First-principles data

In experiments on Sb2Se3 (orthorhombic, Pbnm setting, Pnma), the ionisation energy is 5.13 eV ((100) face, XPS valence band edge and secondary electron cut-off). We ran r2SCAN+rVV10 on the antimony selenide (010) surface (space group #14) and found that its ionization potential is 5.5 eV. We ran r2SCAN+rVV10 on Sc4AsTe3 (space group #164) and found that its density is 5.56 g/cm^3, its formation energy ΔEcp relative to the most competing phases is 10 meV atom⁻¹, its atomisation energy per atom is 4.88 eV atom⁻¹ and its total density of states (TDOS) at EF is 0.49 per eV per atom. When Mg2InSbO6 (space group #146) (pair: In Mg) is calculated with PET-MAD scaled to r2SCAN, in a cluster expansion on structures that the potential relaxed and DFT didn't, the critical temperature for disordering from a machine-learned interatomic potential's cluster expansion, scaled to density functional theory is 1000 K, the onset temperature of the fully disordered phase (DFT-scaled ML-potential cluster expansion) is 1690 K, the degree of antisite disorder at T = 1000 K from an ML-potential cluster expansion rescaled to DFT is 26.6 % and the E_ord (MLIP-CE, scaled to DFT) is 20 meV atom⁻¹. When SrBiSe2F (space group P4/nmm) is calculated with r2SCAN+rVV10, the density is 6.32 g/cm^3, the formation energy ΔEcp relative to the most competing phases is 7 meV atom⁻¹ and the atomisation energy per atom is 4.13 eV atom⁻¹. We ran r²SCAN on the CaLaMgTaO6 (111) surface (space group #4) and found that its surface energy σ is 1.3 J/m². Experimentally, Y2WO6 (P2/c) has a formation enthalpy of -2929 kJ/mol. We ran HSE06 on monoclinic yttrium oxytungstate and found that its enthalpy of formation is -3.1 eV atom⁻¹. When the CaLaZn10 (001) surface (space group #47) is calculated with r²SCAN, the surface energy σ is 1.0 J/m². We ran r2SCAN+U on the YCr(BO3)2 (10-14) surface (space group #148) and found that its surface energy σ is 1.0 J/m².